formula & symmetry & case & method & remark & result & measured \\
\hline
Ag & Fm-3m & Cu substituting for Ag, 1 in 27 & PBEsol & - & ΔE_sub 0.37 eV & - \\
orthorhombic Mn3Ta3Sb2 & Pmm2 & - & SevenNet-l3i5 (machine-learned potential) & - & formation energy from the elements 0.04 eV per atom & - \\
fluorite-type Al2Cu & Fm-3m & - & r2SCAN & - & lattice parameter a 5.732 Å & - \\
trigonal Ga3InAl2Sb6 & P31m & - & MACE-MPA-0 (machine-learned potential) & - & Voigt–Reuss–Hill shear modulus 24.11 GPa; E_Hill 62.11 GPa; maximum phonon frequency at Γ (simulation cell) 289.4 cm-1; InGaSb2–AlGaSb2 mixing energy (P3m1 endmembers as reference) -2.930 meV/atom; νH 0.288; empirical-model Hv 3.640 GPa & - \\
orthorhombic NiPtGeSi & Pmn21 & (010) slab, film thickness 10.8 Å & PBEsol & - & work function 4.77 eV & - \\
Ru & - & (10-10) slab, film thickness 9.4 Å & EAM (force field) & - & specific surface energy 2.93 J m-2 & - \\
rhombohedral Cd5S3Se2 & R3m & neutral Cd vacancy (site 5 of 5), simulation box of 30 atoms & PBE & doubtful: the moment doesn't fit the electron count, so bands are partly filled on this k-mesh & cell spin magnetic moment 1.148 μB; largest local spin magnetic moment μ_spin 0.155 μB & - \\
GaLiS2 & - & slab cut parallel to the (11-20) plane, ~8 Å thick, indexed on the ordered crystal's axes, outermost S replaced by Te & PBE+D3(BJ) & - & ionization potential 5.77 eV & - \\
tetragonal InAgSe2 & P4/nmm & neutral In on the Ag site, 32-atom cell, chemical potentials of the pure elements & PET-MAD-S 1.6 (machine-learned potential) & - & E_form -0.95 eV & - \\
tetragonal Pb3Si2C & I-4m2 & neutral Si vacancy, simulation box of 30 atoms & LDA & - & D(E) averaged from about 0.4 eV below to about 0.4 eV above EF 0.274 states/eV per atom & - \\
Ni2GeSi & Pmn21 & (010) surface, 10.8 Å film & PBE & - & specific surface energy 1.63 J m-2 & - \\
Ga5P4As & Cm & neutral As-on-P antisite (site 3 of 4), 30-atom cell, from the pure elements & PET-MAD-S 1.6 (machine-learned potential) & - & E_form 0.20 eV & - \\
TiPdSi2 & P21/m & - & MS2 & doubtful: it includes the strain energy of another functional's geometry & formation energy from the elements -0.39 eV per atom & - \\
SnGe4C & P3m1 & neutral Ge vacancy (next to 4 Ge), 24-atom cell, from the pure elements & optB86b-vdW & doubtful: it includes the strain energy of another functional's geometry & E_form 0.08 eV & - \\
rhombohedral ZnCdSeTe & R3m & (11-20) slab, film thickness 6.6 Å & PBE & - & specific surface energy 0.27 J m-2 & - \\
ScYN2 & - & slab cut parallel to the (110) plane, ~10 Å thick ({100} of the parent cubic lattice), outermost Y replaced by Al & revTPSS & - & ionization potential 4.61 eV & - \\
orthorhombic BiSeI & Pnma & (010) slab, film thickness 8.4 Å & PBEsol & - & computed smallest direct gap 1.874 eV & BiSeI (Pnma): smallest direct gap = 1.39 eV (film, room-temperature photoluminescence peak) \\
monoclinic TaYO4 & P21 & (100) slab, film thickness 5.1 Å & PBEsol & - & specific surface energy 1.17 J m-2 & - \\
K4IrO4 & I4/m & (100) surface, 15.6 Å film & PW91 & - & computed energy band gap 0.22 eV & - \\
YLuO3 & R32 & neutral Y vacancy, 30-atom cell, from the pure elements & revTPSS & doubtful: it includes the strain energy of another functional's geometry & E_form 12.93 eV & - \\
trigonal Al3NiFe2 & P-3m1 & - & PBEsol & - & speed of sound (shear waves, polycrystal) 4.540 km/s; Debye temperature from elastic wave velocities 663.8 K & - \\
VMnC & I-4m2 & - & PBEsol & - & formation energy from the elements -0.23 eV per atom & - \\
MnZn & Pm-3m & (110) surface, 4.2 Å film & PBEsol & - & mean distance to the closest neighbouring atom 2.597 Å; height difference between the highest and lowest nuclei in the film 2.674 Å; shortest interatomic contact 2.597 Å & - \\
3R-WS2 & R3m & sheet, 1 layer & LDA (VWN) & - & reciprocal of the direction-averaged inverse hole effective mass 0.417 m_0 & - \\